First-principles data

DFT-r2SCAN predicts that hexagonal Cs2NaMn3Sn3 in P6/mmm has an average volume per atom of 39.7 Å^3/atom.
r2SCAN0 predicts that cubic K2LiAlF6 has an average volume per atom of 11.7 Å^3/atom. When it is measured, the volume is 12.06 Å³/atom (diffraction).
DFT-r2SCAN predicts that orthorhombic Mo2Ir2PtB5 in Imm2 has a net spin moment of 0.00 μB/atom.
DFT-r2SCAN gives Pt2Mo-type VNi2 in Immm a shear modulus of 95 GPa and a Young's modulus E of 250 GPa.
DFT-HSE06 predicts that Ag2AlBS4 in I-4 has a calculated energy gap of 3.23 eV.
r2SCAN+rVV10 predicts that AgGaSiSe4 in I-4 has a heat of formation of -0.51 eV atom⁻¹.
DFT-r2SCAN predicts that trigonal CuSiS in P-3m1 has an average volume per atom of 17.8 Å^3/atom.
DFT-r2SCAN gives trigonal Mn3Nb6O11 in P-3m1 a calculated energy gap of 0.59 eV.
DFT-r2SCAN predicts that Sc2Zr3Co13 in P3m1 has a ρ of 7.76 g/cm3, an energy above the convex hull of competing phases of 38 meV per atom, a cohesive energy E_c of 5.01 eV atom⁻¹ and a total DOS at the Fermi energy of 0.94 per eV per atom.
DFT-r2SCAN gives orthorhombic Sc2Ni2Ga in Immm a ρ of 5.84 g/cm3, an energy above the convex hull of competing phases of -21 meV per atom, a cohesive energy E_c of 4.66 eV atom⁻¹ and a total DOS at the Fermi energy of 0.57 per eV per atom.
DFT-r2SCAN gives hexagonal Ca3Zn2Si4 in P-62m a net spin moment of 0.00 μB/atom.
DFT-r2SCAN gives tetragonal Gd2Pd2In in P4/mbm a largest local moment of 7.07 μ_B, a volume magnetization μ_0M of 0.00 T, an unsigned degree of spin polarisation at E_F of 0.0 % and an energy of the lowest non-ferromagnetic order relative to the ferromagnetic state of -10 meV per magnetic atom.